We ran PBE+SOC on YSc2N3 in P-3m1, No. 164 (remark: doubtful: the gap is so narrow that the bands may be crossed or inverted) and found that its calculated smallest direct gap is 0.751 eV.

We ran HSE06@PBE on ordered Mg0.25Zn0.75S in Pm, No. 6 and found that its calculated smallest direct gap is 3.530 eV. Experiment gives Mg0.25Zn0.75S (alloy, P63mc) a band gap of 3.95 eV (film, 300 K, optical transmission).